Computed values

formula	symmetry	case	functional	remark	result	expt.
Ba₂NiReO₆	Fm3̄m	-	PBE+U	-	lattice constant a 8.131 Å	a = 8.053 Å
La₃NbO₇	Cmcm	-1.5% axial strain in the [100] direction	PBE	-	lattice constant a 11.02 Å; lattice constant b 7.673 Å; lattice constant c 7.865 Å; density 6.206 g/cm³; mean distance to the nearest neighbour 2.166 Å; shortest distance from La to its first shell of neighbours 2.341 Å	La3NbO7 (Cmcm): a = 11.167, b = 7.629, c = 7.753 Å (diffraction, on the paper's own axes)
RuVO₄	Cmmm	5 GPa	PBEsol	-	calculated band gap 0.00 eV	-
SrBaRu₂O₆	Fm3̄m	(001) biaxial strain, ε_∥ = -4.5%, ε_⊥ = 0	PBE	-	spin polarisation near the Fermi level 7.50 %; energy relative to the unstrained cell 75.57 meV/atom; mean in-plane stress, positive in tension -20.50 GPa	-
TaMoS₂Te₂	P6̄m2	+1.6% axial strain in the [0001] direction	SCAN	-	density of states within about 0.2 eV of the Fermi level 0.672 states/eV per atom	-
Sn₃S₂Se₄	-	2D form	PW91	-	calculated smallest direct gap 1.306 eV	-
HgZnSb	P4/nmm	-	PET-OMAD-S (machine-learned potential)	doubtful: it relaxed to a cell whose proportions differ from the given one's by over 8%; without LO-TO splitting	highest zone-center phonon 177 cm⁻¹	-
ZrWN2	P4/mmm	at 4.5 GPa	PBEsol	-	lattice constant a 3.108 Å; lattice constant c 4.393 Å; density 11.86 g/cm³; mean distance to the nearest neighbour 2.197 Å; shortest distance from W to its first shell of neighbours 2.197 Å; longest distance from W to its first shell of neighbours 2.198 Å	-
Mn3AgN	P-4m2	-	PET-OMat-S (machine-learned potential)	doubtful	volume 12.8 Å³ per atom	Mn3AgN (Pm-3m): volume 12.99 Å³/atom (diffraction)
BN	F4̄3m	4.5 GPa	GFN1-xTB (tight binding)	-	volume 5.8 Å³ per atom	BN (F-43m) at ambient pressure: volume 5.91 Å³/atom (diffraction)
Mg₂YPO₆	Cc	in the Mg₂YVO₆ lattice	PBE0	-	calculated band gap 5.13 eV	-
FeCoGe₂	P2₁	-	LDA	-	largest spin moment on one atom 0.877 μB	-
Ni	Fm-3m	-	r²SCAN	-	volume 10.5 Å³ per atom	volume 10.94 Å³/atom (293 K, diffraction)
Ba₂SnO₄	I4/mmm	-	WC	-	calculated smallest direct gap 2.699 eV	-
LuSi₂NbO₈	I4̄m2	+3.6% biaxial strain parallel to (100)	PBE	-	volume 11.8 Å³ per atom	-
PdFe	Pm3̄m	-	LDA	not the ground state; without LO-TO splitting	highest zone-center phonon 183 cm⁻¹	-
Zn2NCl	R3m	-2% biaxial strain in the (0001) plane	PBE+D3	-	energy relative to the unstrained cell 8.638 meV/atom; mean in-plane stress, positive in tension -4.225 GPa	-
SrGa₂	P6/mmm	-3% axial strain in the [11̄00] direction	PBEsol	-	volume 24.8 Å³ per atom	-
Ag₂CoSn	Pm	ferromagnetic (010) sheets with alternating magnetization	WC	-	density of states within about 0.4 eV of the Fermi level 0.754 states/eV per atom; largest spin moment on one atom 1.416 μB	-
bcc Fe	Im-3m	-	revPBE	-	bulk modulus 169 GPa	bulk modulus 168 GPa (293 K)
Hf₃TiO₈	I4̄2m	-2.4% axial strain in the [110] direction	PBE	doubtful	electron effective mass 2.74 electron masses	-
Ga₄TeSeS₂	P3m1	-	PBEsol0	-	calculated band gap 1.65 eV	-
SrCeNiO₄	I4mm	-	rVV10	-	magnetic moment 0.16 μB per atom	-
GeSi₃O₈	Immm	strained +4.5% in shear between [010] and [001]	r²SCAN	-	calculated band gap 4.21 eV	-
ZrSnTe4	-	sheet	r²SCAN	-	density of states within about 0.2 eV of the Fermi level 0.253 states/eV per atom	-
Mn₂CuAuIn₈	P422	-2% axial strain in the [110] direction	PET-OMat-S (machine-learned potential)	-	energy relative to the unstrained cell 1.999 meV/atom; uniaxial stress, positive in tension -1.535 GPa	-
NaCl-type SnS	-	-	AM05	-	volume 24.3 Å³ per atom	volume 24.39 Å³/atom (diffraction)
MgZnO2	P3m1	+2.4% biaxial strain in the (0001) plane	MACE-MPA-0+D3(BJ) (machine-learned potential)	-	volume 12.2 Å³ per atom	-
HfSn3Se8	P2/m	-	vdW-DF	-	calculated band gap 0.00 eV	-
BaEuTi₂O₆	I4̄2m	-	AM05+U	-	largest spin moment on one atom 6.725 μB	-
Al₃Nb₃N₈	Pm	-	PET-OMat-S+D3(BJ) (machine-learned potential)	-	bulk modulus 135 GPa	-
KBiHf₂O₆	Pmm2	-	PBE	doubtful	electron effective mass 1.29 electron masses	-